Computed values

Ag11CuSn4 (Fmm2, no. 42), under biaxial strain of -1.5% in the (010) plane / r2SCAN / first-shell Ag bond distance (max.): 3.085 angstrom / εzz (z normal to the (010) plane): 1.840 %
HgIn2Te4 (Aem2, no. 39) / r2SCAN / average volume per atom: 36.3 Å³ per atom [experiment: HgIn2Te4 (I-4): volume 33.81 Å³/atom (diffraction)]
GaAl2N3 (Cm), Cm order with 44% unlike pairs / r2SCAN / average volume per atom: 10.7 Å³ per atom
ordered Pt2Ge0.75Si0.25 (P-6m2, no. 187) / MACE-MPA-0 (machine-learned potential) / C11: 211.5 GPa / C12: 248.9 GPa / C13: 153.4 GPa / C33: 160.0 GPa / C44: 27.36 GPa
PbZn4SeTe4 (R3m) / r2SCAN / ρ: 5.809 g/cm^3 / average nearest-neighbor distance: 2.639 angstrom / lattice parameter a: 4.292 angstrom / c lattice constant: 56.88 angstrom / average of the 4 shortest interatomic distances from the Zn site: 2.617 angstrom
PtAuSn6Bi2 (C2, no. 5) / AM05 (remark: doubtful: it includes the strain energy of another functional's geometry) / formation energy: -0.18 eV per atom
LuPt2Ni2In4 (P6_3/mmc, no. 194) / PBE / net magnetic moment μ: 0.00 Bohr magnetons per atom
Ti5AlSiC3 (R3m) / vdW-DF-C09 / electronic density of states near the Fermi level (within about 0.2 eV): 0.333 states/eV per atom